DFT results

tetragonal Zn3SeTe2 (I-4m2)
functional: PET-MAD-S 1.6+D3(BJ) (machine-learned potential)
cell volume per atom: 26.0 Å³/atom

orthorhombic gallium (Cmcm), P = 12 GPa
functional: WC
remark: doubtful
mean magnitude of the group velocity on the Fermi surface: 15.55 10⁵ m/s

beta-As2Te3 (R-3m), +0.8% biaxial strain in the (0001) plane
functional: HSE06+D3(BJ)
cell volume per atom: 26.2 Å³/atom
experiment: unstrained As2Te3 (C2/m): volume 28.47 Å³/atom (diffraction)

tetragonal HgNaPS4 (I-4)
functional: HSE06 hybrid DFT
calculated min. direct gap: 3.611 eV

rhombohedral BeCs4Sb2 (R-3m)
functional: r2SCAN+D3(BJ)-ATM
formation enthalpy: -0.52 eV per atom

rhombohedral Lu4S (R-3m)
functional: MACE-MPA-0 (machine-learned potential)
remark: without LO-TO splitting
ω_max(Γ): 289 cm-1

trigonal ordered TaMoSe2.5Te1.5 (P3m1)
functional: N12-SX
maximum local spin moment: 0.273 Bohr magnetons

tetragonal PdCo4Sc5 (P4/mmm)
functional: DFT (PBEsol)
formation enthalpy: -0.47 eV per atom

r-BS (R-3m)
functional: r2SCAN+D3(BJ)
cell volume per atom: 13.5 Å³/atom

trigonal ordered Hf0.75Ti0.25P (P3m1), P = 7.5 GPa
functional: DFT (PBEsol)
cell volume per atom: 16.2 Å³/atom

Nb4S3Se5 (P3m1), +2.4% uniaxial strain along [1-100], other dimensions held
functional: r2SCAN+D3(BJ)
remark: without LO-TO splitting
ω_max(Γ): 360 cm-1

hexagonal Au3YB2 (P6/mmm)
functional: PET-OMat-S (machine-learned potential)
modulus of rigidity (Hill average): 52.54 GPa
Hill-averaged Young's modulus: 141.2 GPa
C11: 210.3 GPa
C12: 127.8 GPa
C13: 104.3 GPa
C33: 269.1 GPa